Calculated properties

When GeSiO4 (Cmmm) (+1% biaxial strain in the (001) plane) is calculated with DFT (PBEsol), the static k value is 13.0. When ordered TiS0.5SeTe0.5 (#8) is calculated with vdW-DF-C09, the N(E) within ~0.2 eV of E_F is 0.298 states/eV per atom. When B2NAs (#187) is calculated with vdW-DF-C09, the lowest zone-center optical phonon frequency (negative if imaginary) is -306.9 cm^-1. We ran HSE06 hybrid DFT on ordered PbS0.2Se0.4Te0.4 (#160) (+2.4% biaxial strain in the (0001) plane, other dimensions held) and found that its computed direct band gap is 0.981 eV. We ran PET-MAD-S 1.6+D3(BJ) (machine-learned potential) on SnHfSSe3 (#156) and found that its incompressibility is 37 GPa. When InGa5P6 (indium gallium phosphide) (#8) is calculated with DFT-LDA, the hole effective mass m_h* harmonically averaged over directions is 0.177 m_0. We ran DFT (PBE) on In2GaP3 (indium gallium phosphide) (#156) and found that its incompressibility is 63 GPa. We ran SevenNet-0 (machine-learned potential) on CaMgFeH6 (calcium magnesium iron hydride) (#216) and found that its average volume per atom is 8.6 Å³ per atom. When ReAu2Cl6 (rhenium gold chloride) (#148) is calculated with rVV10 (remark: not the ground state; without LO-TO splitting), the highest phonon wavenumber at q = 0 (without LO–TO splitting) is 319 cm^-1. When TiS2 (P-3m1) (on the lattice of SnS2) is calculated with PBE+D3(BJ), the computed electronic band gap is 0.25 eV. Experimentally, unstrained TiS2 (1T, P-3m1) has a band gap of 0.17 eV. We ran PET-MAD-S 1.6 (machine-learned potential) on ordered Cd0.5Zn0.5O (#156) (+3% biaxial strain in the (0001) plane) and found that its average volume per atom is 14.3 Å³ per atom. We ran r2SCAN meta-GGA on palladium diphosphide (#15) (+1.5% biaxial strain in the (001) plane) (remark: without LO-TO splitting) and found that its highest phonon wavenumber at q = 0 (without LO–TO splitting) is 454 cm^-1. When β-cristobalite-type germania (#122) is calculated with DFT (PBE), the average volume per atom is 16.2 Å³ per atom. Experimentally, GeO2 (P42/mnm) has a volume of 9.26 Å³/atom (diffraction). We ran PBE+D3(BJ) on trigonal indium(III) sulfide (#164) (-1% biaxial strain in the (0001) plane) and found that its lattice strain Δd/d_0 of the (0001) planes is 0.794 %. We ran CHGNet 0.3.0 (machine-learned potential) on Hf3SiO8 (#12) and found that its average volume per atom is 11.4 Å³ per atom. When Ba2PSbO6 (#225) is calculated with DFT (PBEsol), the conduction-band effective mass is 0.39 m_0.